We ran r2SCAN+rVV10 on P in Cmmm and found that its formation enthalpy is 0.23 eV/atom. Experiment gives P (red, triclinic) a formation enthalpy of -17.6 kJ/mol (298 K). When LiMn₂Ge in Cmcm is calculated with DFT (r2SCAN), the formation enthalpy is -0.22 eV/atom. We ran DFT (r2SCAN) on LaAu₃O₃ in R-3c and found that its density is 10.18 g/cm^3, its decomposition energy (negative if stable) is 165 meV per atom and its cohesive energy per atom is 4.57 eV/atom. When Yb₂AlSi₂ in P4/mbm is calculated with DFT (r2SCAN), the incompressibility is 76 GPa. We ran r2SCAN+rVV10 on UO₂Cl₂ in Pnma and found that its volume is 20.7 Å3/atom. Measurements on it find a volume of 20.99 Å³/atom (diffraction). We ran DFT (PBE) on B20 FeGe in P213 and found that its formation enthalpy is -0.09 eV/atom. We ran DFT (r2SCAN) on Cs₂KP in P6₃/mmc and found that its net spin moment is 0.00 Bohr magnetons per atom. When Nb₄MoC₅ in I4/m is calculated with DFT (PBE), the volume is 11.1 Å3/atom. When NaCrVO4 in Cmc21 is calculated with r2SCAN+U, the net spin moment is 0.00 Bohr magnetons per atom. We ran DFT (r2SCAN) on LuIr3B in P-6m2 and found that its density is 17.33 g/cm^3, its decomposition energy (negative if stable) is 113 meV per atom, its cohesive energy per atom is 7.03 eV/atom and its total DOS at the Fermi energy is 0.76 per eV per atom. We ran r2SCAN+rVV10 on Bi4O5Se in C2/m and found that its density is 9.38 g/cm^3, its decomposition energy (negative if stable) is 56 meV per atom and its cohesive energy per atom is 3.89 eV/atom. We ran DFT (r2SCAN) on CaPtF₄ in I4/mcm and found that its density is 6.29 g/cm^3, its decomposition energy (negative if stable) is 97 meV per atom and its cohesive energy per atom is 4.57 eV/atom. When MoMn₃N in Pm-3m is calculated with DFT (r2SCAN), the formation enthalpy is -0.11 eV/atom. When Ag₅Cu₃S₄ in C2/m is calculated with r2SCANh, the calculated VBM–CBM gap is 1.73 eV. We ran DFT (r2SCAN) on LiNi₂RhO₆ in C2/m and found that its net spin moment is 0.00 Bohr magnetons per atom. When Tm₂YScO₆ in P-1 is calculated with DFT (PBE), the volume is 13.9 Å3/atom. When CsCd2 in I4/mmm is calculated with DFT (r2SCAN), the net spin moment is 0.00 Bohr magnetons per atom. When SbTeBr in P3m1 is calculated with r2SCAN+rVV10, the calculated VBM–CBM gap is 0.98 eV. We ran DFT (PBE) on YNiSi₂ in Cmcm and found that its formation enthalpy is -0.85 eV/atom. We ran PBEsol+DMFT at 600 K with a fixed double counting on Mn2Co4SnSb in P4/mmm (double counting: fixed, kelvin: 600) and found that its relative DMFT spectral weight of the magnetic ions at the poorer gap edge (taken as 0 for no gap or a gap set by a wide band) is 0.0 %. We ran DFT (r2SCAN) on WCoB₂ in Pnma and found that its net spin moment is 0.04 Bohr magnetons per atom. When CsScBr₄ in I4₁/a is calculated with DFT (PBE), the net spin moment is 0.00 Bohr magnetons per atom. We ran DFT (r2SCAN) on Gd2CuO4 in I4/mmm and found that its volume is 12.8 Å3/atom. As measured, Gd2CuO4 (I4/mmm) has a volume of 12.75 Å³/atom (diffraction). When LiBe₂BO₄ in Pc is calculated with DFT (PBE), the net spin moment is 0.00 Bohr magnetons per atom. We ran DFT (r2SCAN) on Nb2V2C3 in R-3m and found that its density is 6.86 g/cm^3, its decomposition energy (negative if stable) is 73 meV per atom, its cohesive energy per atom is 7.02 eV/atom and its total DOS at the Fermi energy is 0.37 per eV per atom. We ran r2SCAN+U on Rb₂CrVF₆ in P4/mmm and found that its formation enthalpy is -2.96 eV/atom. When La₂O₂(SO₄) in I-42m is calculated with DFT (PBE), the volume is 15.1 Å3/atom. We ran DFT (r2SCAN) on TlNbTe₂ in P-3m1 and found that its formation enthalpy is -0.39 eV/atom. We ran DFT (r2SCAN) on YCo₃ in Cmcm and found that its volume is 15.6 Å3/atom. In the lab, YCo3 (R-3m) shows a volume of 14.77 Å³/atom (diffraction). When Hg3CrSe2F6 in P-3m1 is calculated with r2SCAN+U+rVV10, the formation enthalpy is -1.64 eV/atom. When Na₄FeO₂F₃ in R-3m is calculated with r2SCAN+U (remark: the magnetic order is undecided), the maximum on-site magnetic moment is 4.05 μB, the μ0M is 0.52 T and the energetic preference for ferromagnetism over the lowest-lying alternative ordering is 0.0 meV per magnetic atom. We ran Slack's formula on PBEsol's elastic constants on Tl₃TaSe₄ in I-43m and found that its lattice thermal conductivity estimated with the Slack equation at 300 K is 0.1 W m-1 K-1.